With DFT (PBEsol), we obtain for Fe2CoNi (Cm) (at 10 GPa) a net magnetization of 1.81 Bohr magnetons per atom.
Calculations on ZnMnSe2 (P-3m1, trigonal) with DFT (r2SCAN) yield a net magnetization of 1.25 Bohr magnetons per atom.
With DFT (LDA), we obtain for CuCo5 (P-62m, hexagonal) a net magnetization of 1.28 Bohr magnetons per atom.
Calculations on ordered CuCrP0.5As0.5 (P4mm, tetragonal) with DFT (LDA) yield a net magnetization of 0.02 Bohr magnetons per atom.
With DFT (PBE), we obtain for SrFeSO2 (P4/mmm) a net magnetization of 0.71 Bohr magnetons per atom.
With rev-vdW-DF2, we obtain for CuFeSeTe (Pmm2) a net magnetization of 0.00 Bohr magnetons per atom.
With DFT (PBE), we obtain for NiTiGe (F-43m, cubic) (same cell size and shape as TiNiSn) a net magnetization of 0.00 Bohr magnetons per atom.
With DFT (LDA), we obtain for NiMnAl2 (P4/mmm, tetragonal) a net magnetization of 0.52 Bohr magnetons per atom. Experimentally, Ni0.5Mn0.5Al (alloy, Pm-3m) has a saturation moment per atom of 0.385 μB (4 K, vibrating sample magnetometry).
With DFT (PBEsol), we obtain for LuYCo4 (F-43m) (spins ferromagnetic) a net magnetization of 0.63 Bohr magnetons per atom.
Calculations on Fe2EuPAs (I4mm, tetragonal) (uniaxial strain ε = -1.6% along [100]) with r²SCAN+rVV10 yield a net magnetization of 2.06 Bohr magnetons per atom.
Calculations on VNb2WO8 (Pm, monoclinic) with DFT (r2SCAN) yield a net magnetization of 0.22 Bohr magnetons per atom.
With DFT (r2SCAN), we obtain for Ta6VK2O18 (C2/m, monoclinic) a net magnetization of 0.04 Bohr magnetons per atom.
With DFT (LDA), we obtain for NiZn2O3 (P-3m1, trigonal) ((0001) plane strained biaxially by -2%) a net magnetization of 0.00 Bohr magnetons per atom.
Calculations on AlV2Nb2B3 (P6_3/mmc, hexagonal) with DFT (PBE) yield a net magnetization of 0.00 Bohr magnetons per atom.
With DFT (r2SCAN), we obtain for AuTm (Pm-3m, cubic) (same cell size and shape as TmHg) a net magnetization of 0.75 Bohr magnetons per atom.
With WC, we obtain for SnFe3 (P6_3/mmc, hexagonal) (spin-polarized, FM) a net magnetization of 1.63 Bohr magnetons per atom. Measurements on SnFe3 (P63/mmc) find a net moment of 1.7 μB/atom (at 2 K, by SQUID magnetometry, on a single crystal).